Computed values

| Compound | Symmetry | Case | observed | Theory | V/N [Å^3/atom] |
|---|---|---|---|---|---|
| SnSi7 | P-4m2 | +1% biaxial strain in the (001) plane | - | GGA-PBEsol | 22 |
| tetragonal lead titanate | No. 99 | under biaxial strain of +4.5% in the (110) plane | unstrained PbTiO3 (P4mm): volume = 12.66 Å³/atom (90 K, diffraction) | r²SCAN | 14 |
| F₆NiW | No. 148 | - | - | PET-OMat-S (machine-learned potential) | 14 |
| La2SbTe | R-3m | - | - | HSE | 34 |
| Cd₃S₃TeZn | No. 6 | under biaxial strain of -1% in the (010) plane | - | LDA | 25 |
| HgMgTe₂ | No. 115 | - | - | SOGGA | 34 |
| GeInO₇SiY | No. 1 | - | - | r²SCAN | 13 |
| CaInPt₂Ti | No. 119 | - | - | HISS | 21 |